Calculated properties

[rMS-RPBEl] tetragonal IrNiSi [P4/nmm, no. 129]: computed energy gap = 0.00 eV
[LDA] monoclinic TaNb3As2P2 [Cm, no. 8]: computed energy gap = 0.00 eV
[WC] orthorhombic VRuCrPt [Pmmm, no. 47]: computed energy gap = 0.00 eV
[HSE06] trigonal CoAgCuAl5 [P3m1, no. 156]: computed energy gap = 0.00 eV
[HSE06] LuGe [Cmcm], on the lattice of YGe: computed energy gap = 0.00 eV
[DD-RSH-CAM] C20H12N4S4 [C2/c]: computed energy gap = 2.53 eV
[HSE06] monoclinic Ba2Ca2ZnCu [Pm, no. 6], lattice fixed to that of Ba2Ca2ZnCd: computed energy gap = 0.00 eV
[HSEsol] trigonal MgZn2O3 [P-3m1, no. 164]: computed energy gap = 3.25 eV [experiment: MgZn2O3 (alloy, P63mc): band gap 3.99 eV (film, optical transmission)]
[revPBE0] orthorhombic BaScAuTe3 [Cmcm, no. 63], (001) biaxial strain, ε = -0.8%: computed energy gap = 1.56 eV
[MS1] orthorhombic TiTa3B4 [Pmm2, no. 25]: computed energy gap = 0.00 eV
[B3LYP] C2I6Se [P21/m], at 3 GPa (remark: doubtful): computed energy gap = 0.73 eV
[LDA] triclinic C8H9NSe [P-1, no. 2], P = 1 GPa: computed energy gap = 1.81 eV